With MACE-MPA-0 (machine-learned potential), we obtain for AgPd2Sn (F-43m) a cell volume per atom of 17.4 Å3/atom. When unstrained HfGeO4 (I41/a) is measured, the volume is 10.34 Å³/atom (diffraction). With SevenNet-l3i5 (machine-learned potential), we obtain for HfGeO4 (Cmmm) (-3% biaxial strain in the (001) plane) a cell volume per atom of 10.8 Å3/atom. With PET-OMat-S (machine-learned potential), we obtain for Ni8PI (P-4) a cell volume per atom of 12.5 Å3/atom. In the lab, YInO3 (P63cm) shows a volume of 13.86 Å³/atom (diffraction). With SevenNet-0 (machine-learned potential), we obtain for YInO<sub>3</sub> (R32, rhombohedral) a cell volume per atom of 14.2 Å3/atom.